First-principles data

crystal & symmetry & case & method & remark & result & measured \\
\hline
ordered In$_{0.5}$Al$_{0.5}$P & I$\bar{4}$2d & (110) surface plane, 4.0 Å film & HSE06 & - & VBM depth below vacuum 6.24 eV & - \\
rock-salt PbPo & - & (001) surface plane, 6.6 Å film & HSE12s & - & electron affinity χ 3.42 eV & - \\
GeSe & Imm2 & - & r2SCAN+rVV10 & - & calculated smallest direct gap 1.222 eV & GeSe (orthorhombic layered, Pnma): smallest direct gap = 1.21 eV (300 K, photoreflectance) \\
Pt3Si & C2/m & Ag substituting for Pt (site 2 of 3), 1 in 24 & PBEsol & - & substitution energy 0.94 eV & - \\
La2ScRh4Ge3 & C222 & As substituting for Ge (5-fold site), 1 in 9 & r2SCAN & - & density of states N(E) averaged over approximately E$_{F}$ ± 0.4 eV 0.578 states/eV per atom & - \\
MgPb$_{2}$SSe$_{2}$ & P3m1 & (11$\bar{2}$0) surface plane, 4.1 Å film & HSE06 & - & calculated band-gap energy 2.94 eV & - \\
Pb5Se2Te3 & R-3m & (11-20) surface, 8.9 Å film & MS1 & - & VBM depth below vacuum 4.74 eV & - \\
YAu$_{8}$Al$_{2}$ & C2/m & (110) surface plane, 12.1 Å film & SG4 & - & E$_{vac}$ − E$_{F}$ 4.68 eV & - \\
Cs$_{2}$AgVS$_{4}$ & Fddd & (010) surface plane, 7.0 Å film & LDA & - & electron affinity χ 3.08 eV & - \\
Ir5In2Sn5 & I4mm & neutral Sn vacancy (site 1 of 2), 36-atom cell, from the pure elements & MS-B86bl & doubtful: it includes the strain energy of another functional's geometry & formation energy 3.35 eV & - \\
LaPdSi & I41md & (100) surface, 8.5 Å film & HSE06 & doubtful: it includes the strain energy of another functional's geometry & specific surface energy 1.27 J/m^2 & - \\
LaY$_{2}$Cu & P4/mmm & (110) surface plane, 4.9 Å film & vdW-DF-C09 & doubtful: it includes the strain energy of another functional's geometry & specific surface energy 1.20 J/m^2 & - \\
SrZn3 & Pmmn & (100) surface, 10.7 Å film & HSE06 & - & E$_{vac}$ − E$_{F}$ 3.48 eV & - \\
K$_{6}$Pt$_{3}$Ge$_{2}$C$_{16}$N$_{18}$ & P1 & far pair & r2SCAN+SOC & doubtful: it includes the strain energy of another functional's geometry & E(pair) − E(isolated defects) -0.699 eV & - \\
C14 SmOs$_{2}$ & - & (10$\bar{1}$0) surface plane, 13.7 Å film & PET-OMat-S (machine-learned potential) & - & specific surface energy 1.56 J/m^2 & - \\
TlOCl & Pmmn & sheet, 3 layers & HSE06+D3 & - & energy of cleavage 0.16 J/m^2 & - \\